{"formula": "Li₄HfPtO₆", "sg": "No. 5", "xc": "SevenNet-l3i5 (machine-learned potential)", "v_t (polycrystal) [km/s]": 2.371, "Debye temperature from elastic wave velocities [K]": 366.8}
{"formula": "Cu3Au-type TiIr₃", "case": "-1% biaxial strain in the (001) plane", "xc": "LDA", "atomic volume [A^3/atom]": 14, "observed": "unstrained TiIr3 (Pm-3m): volume 14.36 Å³/atom (diffraction)"}
{"formula": "Ca₂ZnGa₃Al₄", "sg": "No. 115", "xc": "PET-OMAD-S (machine-learned potential)", "atomic volume [A^3/atom]": 19}
{"formula": "Ba₃HfZr₂O₉", "sg": "No. 164", "case": "+2.25% shear strain between [0001] and [11-20]", "xc": "HSE", "remark": "without LO-TO splitting", "maximum zone-center phonon frequency (no LO-TO splitting) [cm^-1]": 798}
{"formula": "RaSnCl₆", "sg": "No. 148", "xc": "r2SCAN+SOC", "average electron effective mass [m₀]": 0.69}
{"formula": "Sc₂InAl₂N₅", "sg": "No. 107", "xc": "GGA-PBEsol", "enthalpy of formation [eV/atom]": -1.2}
{"formula": "Zr2Al", "sg": "I4/mcm", "xc": "HSE", "lowest ω_opt(Γ) (< 0 if imaginary) [cm^-1]": 107.7}
{"formula": "Ag₂RaSiS₄", "sg": "No. 121", "xc": "PET-MAD-S 1.6 (machine-learned potential)", "enthalpy of formation [eV/atom]": -1.1}
{"formula": "CaCuAl", "sg": "I4/mmm", "xc": "PET-OMat-S (machine-learned potential)", "lowest ω_opt(Γ) (< 0 if imaginary) [cm^-1]": 64.28}
{"formula": "Bi2O3", "sg": "R-3c", "xc": "GGA-PBEsol", "elastic constant C11 [GPa]": 118.9, "elastic constant C12 [GPa]": 117.7, "elastic constant C13 [GPa]": 38.21, "elastic constant C33 [GPa]": 76.90, "elastic constant C44 [GPa]": 27.33}
{"formula": "Pb₄SnS₄Se", "sg": "No. 166", "xc": "GAM", "remark": "doubtful", "average electron effective mass [m₀]": 0.19}
{"formula": "Pd₂CuAu", "sg": "No. 123", "xc": "HSE", "remark": "doubtful: it relaxed to a cell whose proportions differ from the given one's by over 8%", "lowest ω_opt(Γ) (< 0 if imaginary) [cm^-1]": 109.9}
{"formula": "Zn₃S₂Te", "sg": "No. 119", "xc": "r²SCAN", "average electron effective mass [m₀]": 0.17}
{"formula": "cadmium(II) sulfide", "sg": "No. 154", "xc": "rev-vdW-DF2", "calculated density [g/cm^3]": 5.522, "mean nearest-neighbour distance [angstrom]": 2.531, "lattice parameter a [angstrom]": 3.978, "unit cell dimension c [angstrom]": 9.513, "average of the 2 shortest interatomic distances from the Cd site [angstrom]": 2.531, "observed": "CdS (hexagonal, P63mc): density 4.82 g/cm³ (298 K)"}
{"formula": "Lu5YO9", "sg": "P31m", "case": "on the lattice of La5YO9", "xc": "GGA-PBEsol", "calculated E_g (direct) [eV]": 3.093}
{"formula": "MgCd₅S₄Te₂", "sg": "No. 1", "xc": "GGA-PBEsol", "remark": "doubtful", "average ε_∞": 6.850, "mean long-wavelength refractive index": 2.617}
{"formula": "Ca₆HfSe₈", "sg": "No. 225", "xc": "r²SCAN", "atomic volume [A^3/atom]": 27}
{"formula": "ScZrRuPt", "sg": "No. 216", "xc": "r²SCAN", "remark": "without LO-TO splitting", "maximum zone-center phonon frequency (no LO-TO splitting) [cm^-1]": 244}
{"formula": "NaHTe", "sg": "No. 11", "xc": "HSE06+BSE", "lowest direct exciton binding energy [eV]": 0.473}
{"formula": "Cs₂OsO₂F₄", "sg": "No. 12", "xc": "r²SCAN", "maximum zone-centre vibrational frequency of the computational cell [cm^-1]": 948.2}
{"formula": "TaTiRu₆", "sg": "No. 123", "xc": "GGA-PBEsol", "remark": "without LO-TO splitting", "maximum zone-center phonon frequency (no LO-TO splitting) [cm^-1]": 235}
{"formula": "Ba₄InGa₅Si₂", "sg": "No. 44", "xc": "GAM", "average DOS within approximately ±0.4 eV of the Fermi level [states/eV per atom]": 0.673}
{"formula": "stannite CuMn₂InSe₄", "xc": "LDA", "net magnetization [Bohr magnetons per atom]": 0.0}
{"formula": "AuZnIn", "sg": "F-43m", "xc": "r²SCAN", "atomic volume [A^3/atom]": 21}
{"formula": "Ag₂GaBSe₄", "sg": "No. 82", "xc": "r2SCAN+D3(BJ)", "atomic volume [A^3/atom]": 22}
{"formula": "BaCa5HfO8", "sg": "Immm", "xc": "LDA", "atomic volume [A^3/atom]": 15}
{"formula": "Ag₂Ni₂AsP", "sg": "No. 99", "xc": "GGA-PBEsol", "atomic volume [A^3/atom]": 15}
{"formula": "Ba₃Au₂Zn₂As₄", "sg": "No. 164", "xc": "SevenNet-l3i5 (machine-learned potential)", "remark": "without LO-TO splitting", "maximum zone-center phonon frequency (no LO-TO splitting) [cm^-1]": 165}
{"formula": "Ba₃STe₂", "sg": "No. 139", "xc": "GGA-PBEsol", "remark": "without LO-TO splitting", "maximum zone-center phonon frequency (no LO-TO splitting) [cm^-1]": 182}
{"formula": "ZrCuIn", "sg": "No. 186", "xc": "HSE", "incompressibility [GPa]": 107}
{"formula": "Co₂PtAl₃", "sg": "No. 123", "xc": "MACE-MPA-0 (machine-learned potential)", "remark": "doubtful: it relaxed to a cell whose proportions differ from the given one's by over 8%", "lowest ω_opt(Γ) (< 0 if imaginary) [cm^-1]": 88.13}
{"formula": "NaLiPd₃O₄", "sg": "No. 44", "xc": "GGA-PBEsol", "average electron effective mass [m₀]": 1.30}